Q: What does GGA-PBEsol give for rock-salt germanium(II) selenide [Fm-3m, cubic] (at 1.5 GPa)?
A: The volume is 21.0 Å³/atom.
As measured, GeSe (Pnma) at ambient pressure has a volume of 22.57 Å³/atom (diffraction).

Q: What does SevenNet-l3i5 (machine-learned potential) give for PtCuAl4 [P4/mmm, tetragonal]?
A: The volume is 17.4 Å³/atom.

Q: What does PBEsol+D3 give for rock-salt indium monoarsenide?
A: The volume is 22.0 Å³/atom.
Experimentally, InAs (F-43m) has a volume of 27.79 Å³/atom (diffraction).

Q: What does GGA-PBE give for Y2ScAlN4 [R-3m, rhombohedral] (+1% biaxial strain in the (10-10) plane)?
A: The volume is 12.5 Å³/atom.

Q: What does r²SCAN give for Ta [Im-3m] (at 5 GPa)?
A: The volume is 17.7 Å³/atom.
Measurements on Ta (Im-3m) at ambient pressure find a volume of 18.01 Å³/atom (diffraction).

Task: estimate the GGA-PBEsol result for Ta2AsP [P-6m2] (+1% uniaxial strain along [11-20]).
Answer: volume 16.3 Å³/atom

Task: estimate the GGA-PBE result for ReO3-type tungstia (+3% uniaxial strain along [111]).
Answer: volume 14.1 Å³/atom
In experiments on unstrained WO3 (P21/c), the volume is 13.24 Å³/atom (diffraction).

Task: estimate the GGA-PBE result for Sc5AlN6 [P31m, trigonal].
Answer: volume 13.0 Å³/atom

Q: What does r²SCAN give for ordered Sc0.5Al0.5N [P3m1, trigonal] (+3% biaxial strain in the (0001) plane)?
A: The volume is 12.5 Å³/atom.

Task: estimate the PET-OMat-S (machine-learned potential) result for InAl3AsSb3 [Cm, monoclinic].
Answer: volume 29.8 Å³/atom

Q: What does PET-OMat-S (machine-learned potential) give for B2 YZn [Pm-3m, cubic] (at 4 GPa)?
A: The volume is 21.5 Å³/atom.
Experiment gives YZn (Pm-3m) at ambient pressure a volume of 22.56 Å³/atom (diffraction).

Q: What does PET-OMat-S (machine-learned potential) give for Re3B [Cmcm, orthorhombic] (at 6 GPa)?
A: The volume is 12.4 Å³/atom.
In experiments on Re3B (Cmcm) at ambient pressure, the volume is 12.21 Å³/atom (diffraction).

Q: What does LDA give for Si3C2Ge [I-4m2]?
A: The volume is 13.0 Å³/atom.

Q: What does SCAN give for cubic aluminium trifluoride?
A: The volume is 11.6 Å³/atom.
In experiments on AlF3 (R-3c), the volume is 10.92 Å³/atom (diffraction).

Task: estimate the MACE-MPA-0 (machine-learned potential) result for Fe3PdN [Pm-3m] (+3% biaxial strain in the (001) plane).
Answer: volume 11.7 Å³/atom

Task: estimate the PET-MAD-S 1.6 (machine-learned potential) result for platinum digermanide [Pnnm, orthorhombic] (-1% biaxial strain in the (001) plane).
Answer: volume 17.8 Å³/atom
Experimentally, unstrained PtGe2 (Pnnm) has a volume of 17.39 Å³/atom (diffraction).

Q: What does r²SCAN give for WSnO4 [Pnna, orthorhombic] (+1.2% biaxial strain in the (010) plane)?
A: The volume is 14.0 Å³/atom.
Experimentally, unstrained WSnO4 (Pnna) has a volume of 13.65 Å³/atom (diffraction).

Task: estimate the rigid-ion Morse (force field) result for SrFe2ZrO6 [R32, rhombohedral].
Answer: volume 11.4 Å³/atom

Task: estimate the r²SCAN result for Zn2InAl3O8 [R-3m] (at 4 GPa).
Answer: volume 10.0 Å³/atom

Q: What does SevenNet-0 (machine-learned potential) give for In3Li5O4 [C2/m, monoclinic]?
A: The volume is 14.5 Å³/atom.

Task: estimate the PET-OMat-S (machine-learned potential) result for ordered Sn0.125Si0.875 [P-43m, cubic].
Answer: volume 22.0 Å³/atom

Task: estimate the GGA-PBE result for HfZr2CN2 [P3m1].
Answer: volume 12.3 Å³/atom

Q: What does PET-MAD-S 1.6+D3(BJ) (machine-learned potential) give for Sn4PtS2Se8 [P-3m1] (at 6 GPa)?
A: The volume is 21.7 Å³/atom.

Task: estimate the LDA result for sodium metagermanate [Cmc21, orthorhombic] (at 15 GPa).
Answer: volume 11.1 Å³/atom
Experimentally, Na2GeO3 (Cmc21) at ambient pressure has a volume of 13.83 Å³/atom (diffraction).